| compound | symmetry | system | method | volume [Å³/atom] | expt. |
|---|---|---|---|---|---|
| Ag2ZnHgAs2S6 | P1 | - | GGA-PBEsol | 20.9 | - |
| orthorhombic InGa₂Sb₃ | Imm2 | - | PBE+D3(BJ) | 31.1 | - |
| Hg6S2SeTe3 | Cm | +1% biaxial strain in the (001) plane | Stillinger-Weber (force field) | 29.9 | - |
| trigonal Co₂NiSi₆ | P3̄m1 | (0001) plane strained biaxially by -0.5% | PET-OMat-S (machine-learned potential) | 12.8 | - |
| Mo₃AlC₂ MAX phase | - | (0001) plane strained biaxially by +2.4% | r²SCAN | 12.8 | - |
| rhombohedral ZrSiC₂ | R3m | (0001) plane strained biaxially by +1.2% | PET-MAD-S 1.6 (machine-learned potential) | 13.6 | - |
| orthorhombic Cu₂AuAg | Pmm2 | (001) plane strained biaxially by -1% | PET-MAD-S 1.6 (machine-learned potential) | 14.6 | - |
| hexagonal Au₂In | P6₃/mmc | - | GGA-PBEsol | 18.5 | - |
| orthorhombic Cu₃Al | Pmmn | - | GGA-PBEsol | 12.0 | - |
| monoclinic ordered Ga₀.₇₅Al₀.₂₅N | Pm | (001) plane strained biaxially by +1% | GFN1-xTB (tight binding) | 13.0 | - |
| orthorhombic MgPbO₂ | Amm2 | - | rev-vdW-DF2 | 14.4 | - |
| Cd3BN3 | P4/mmm | -1% uniaxial strain along [100] | WC | 13.3 | - |
| monoclinic Ta₃VO₁₀ | Pm | at a pressure of 9 GPa | WC | 12.1 | - |
| trigonal ordered Hg₀.₅Zn₀.₅Te | P3m1 | - | Stillinger-Weber (force field) | 30.9 | - |
| hexagonal Mn₃Pd₅Ni₆As₇ | P6̄ | - | GGA-PBE | 14.1 | - |
| tetragonal CuGa | P4/mmm | - | GGA-PBE | 14.1 | - |
| cubic indium(III) nitride | - | - | GGA-PBEsol | 15.5 | InN (P63mc): volume 15.39 Å³/atom (diffraction) |
| 30R-zinc sulphide | R3m | relaxed from R3m polymorph 1 | GGA-PBEsol | 19.2 | ZnS (8-layer polytype, P63mc): volume 19.71 Å³/atom (diffraction) |
| zinc blende ZnTe | - | - | PET-OMAD-S+D3(BJ) (machine-learned potential) | 27.0 | volume 28.22 Å³/atom (diffraction) |
| hexagonal ordered K₀.₅Li₀.₅Se | P6₃/mmc | - | GGA-PBEsol | 25.6 | - |
| monoclinic W₂As₃ | C2/m | +1.6% strain applied along the [100] axis | GGA-PBE | 17.9 | - |
| orthorhombic ordered Ge₀.₂₅Si₀.₇₅ | Fmm2 | (100) plane strained biaxially by -1% | PET-MAD-S 1.6 (machine-learned potential) | 21.6 | - |
| 6H-silicon carbide | P6₃mc | (0001) plane strained biaxially by -2% | MACE-MPA-0 (machine-learned potential) | 10.2 | unstrained SiC (6-layer polytype, P63mc): volume 10.36 Å³/atom (diffraction) |
| cubic Sr₂HfFeO₆ | Fm3̄m | - | SevenNet-l3i5 (machine-learned potential) | 13.0 | - |